First-principles data

Formula & Symmetry & System & Theory & Remark & Highest zone-center phonon [cm⁻¹] & experiment \\
\hline
orthorhombic titanium platinum nitride Ti$_3$PtN & Pmmm & - & GGA-PBEsol & without LO-TO splitting & 696 & - \\
Zr2TiAu & P4/mmm & -0.8% biaxial strain in the (100) plane & HSE06 & without LO-TO splitting & 247 & - \\
cubic bismuth telluride BiTe & Fm-3m & in the unit cell of InTe & BEEF-vdW & without LO-TO splitting & 113 & BiTe (P-3m1): highest zone-centre phonon 128 cm⁻¹ (film, Raman at room temperature) \\
cubic Ca-Rh-Cu compound CaRhCu$_4$ & F-43m & - & GGA-PBEsol & without LO-TO splitting & 314 & - \\